Simulation summary

revPBE run on A-lanthanum oxide, -3% isotropic strain within the (0001) plane (remark: without LO-TO splitting) finished: highest phonon wavenumber at q = 0 (without LO–TO splitting) = 422 1/cm [lab value: unstrained La2O3 (P-3m1): highest zone-centre phonon 408 cm⁻¹ (single crystal, Raman spectroscopy)]
DFT-PBEsol run on Mn1 Se1 Te3 Zn3 (space group #38), under 1 GPa finished: theoretical band gap E_g = 0.43 eV